First-principles data

When CsICl2 (R-3m) is measured, the volume is 35.27 Å³/atom (diffraction). Calculations on cesium dichloroiodide (CsICl2) [R-3m, no. 166] with r2SCAN+rVV10 yield a volume of 34.3 Å³/atom.

With r2SCAN+rVV10, we obtain for Na4SrP2 [R-3m] a volume of 23.5 Å³/atom.